DFT-HSE06 predicts that the (100) surface of Na2Fe2OSe2 in I4/mmm (4.0 Å film) has a maximum spin magnetic moment on a single atom of 3.465 μ_B.
vdW-DF2 gives the (100) surface of Mg4NiO5 in C2/m (17.1 Å film) a maximum spin magnetic moment on a single atom of 1.540 μ_B.
PBEsol+SOC gives KAgOsCl6 in P312 (remark: doubtful: the moment doesn't fit the electron count, so bands are partly filled on this k-mesh) a maximum spin magnetic moment on a single atom of 0.952 μ_B and a largest magnitude of the atomic orbital moment μ_L of 0.309 μ_B.
SOGGA predicts that mullite-type Bi2Fe4O9 (remark: not the ground state; doubtful: the moment doesn't fit the electron count, so bands are partly filled on this k-mesh) has a maximum spin magnetic moment on a single atom of 3.854 μ_B. When it is measured, the ordered moment is 3.73 μB (single crystal, for Fe, 15 K, single-crystal neutron diffraction).
HISS gives a freestanding sheet of orthorhombic ordered CrTeBr0.5I0.5 in Pmm2 (1 layer thick) a maximum spin magnetic moment on a single atom of 3.387 μ_B.
DFT-HSE06 predicts that monoclinic Ba2CoB2O6 in C2/m (remark: not the ground state) has a maximum spin magnetic moment on a single atom of 2.721 μ_B.
HSE03 gives a slab model of the (10-10) surface of Rb2LiCrI6 (thickness ≈ 14 Å, indices referred to the ordered cell) a maximum spin magnetic moment on a single atom of 3.226 μ_B.
r2SCAN+rVV10 predicts that rhombohedral Mg2PbMnO6 in R3 has a maximum spin magnetic moment on a single atom of 2.655 μ_B.